Calculated properties

Q: What does GGA-PBEsol give for Ga2Nb4BC [P-31m]?
A: The near-Fermi-level density of states (DOS, window half-width ≈ 0.4 eV) is 0.361 states/eV per atom.

Task: estimate the rev-vdW-DF2 result for PtWTe4 [P2/m] (remark: doubtful: the average over energy may be far from the value at the Fermi level itself, and can even change the other way).
Answer: near-Fermi-level density of states (DOS, window half-width ≈ 0.2 eV) 0.614 states/eV per atom

Task: estimate the rev-vdW-DF2 result for AlZrHf5As2 [Amm2] (remark: doubtful: it includes the strain energy of another functional's geometry).
Answer: E_form -0.63 eV/atom

Task: estimate the GGA-PBEsol result for Ni9Co2As [P4/mmm].
Answer: atomic volume 10.6 Å^3/atom

Task: estimate the PET-OMAD-S (machine-learned potential) result for Sc5SiTe4 [I4/m] (+4.5% biaxial strain in the (001) plane).
Answer: strain energy per atom 42.96 meV atom⁻¹ and average in-plane stress (tensile positive) 5.541 GPa

Q: What does GGA-PBEsol give for Cu2AgFrS2 [C2/m]?
A: The calculated electronic band gap is 1.62 eV.

Task: estimate the PET-OMat-S (machine-learned potential) result for Pt3Ni4 [R3].
Answer: polycrystalline shear modulus in the Voigt-Reuss-Hill approximation 74.01 GPa, VRH-averaged elastic modulus E 198.8 GPa, C11 329.1 GPa, C12 162.8 GPa, C13 142.1 GPa and C33 343.4 GPa

Task: estimate the HSE result for Pb3Sc6Cd2Mg [C2/m].
Answer: E_form -0.36 eV/atom

Task: estimate the HSE06+D3(BJ) result for C40H42 [P-1] (at 1 GPa).
Answer: calculated direct gap Eg,dir 2.204 eV
As measured, C40H42 (P-1) has an optical gap of 2.47 eV (film, optical absorption onset).

Task: estimate the GGA-PBEsol result for CrLi3H6 [C2/m].
Answer: polycrystalline shear modulus in the Voigt-Reuss-Hill approximation 27.96 GPa, VRH-averaged elastic modulus E 68.81 GPa, maximum local spin moment 2.812 μ_B, ν_VRH 0.231, longitudinal sound speed in the polycrystalline material 7.003 km s⁻¹ and speed of sound (shear waves, polycrystal) 4.144 km s⁻¹

Task: estimate the r²SCAN result for CuAg2FrTe2 [C2/m] (remark: doubtful: it relaxed to a cell whose proportions differ from the given one's by over 8%).
Answer: me* 0.41 m₀

Task: estimate the r²SCAN result for ordered Mg0.5Cd0.5S0.5Se0.5 [R3m] (-1.5% uniaxial strain along [0001]).
Answer: strain energy per atom 1.214 meV atom⁻¹ and applied uniaxial stress (σ > 0 for tension) -0.999 GPa